First-principles data

* TaV5C4 (C2/m, no. 12): r2SCAN meta-GGA incompressibility 244 GPa
* Pt5Zn2Sn (I4/mmm): r2SCAN meta-GGA incompressibility 205 GPa
* samarium aluminate perovskite: r2SCAN meta-GGA incompressibility 200 GPa [measured: bulk modulus 198 GPa (orthorhombic perovskite, Brillouin scattering)]
* La3Ni2Ga3 (C2/m, no. 12): r2SCAN meta-GGA incompressibility 65 GPa
* AlSiSe3 (P-31m, no. 162): r²SCAN+D4 incompressibility 35 GPa
* Zn2Cr5(PO4)6 (P-1): r²SCAN+rVV10 incompressibility 149 GPa
* Sc5Si2S2 (Cmce, no. 64): r2SCAN meta-GGA incompressibility 94 GPa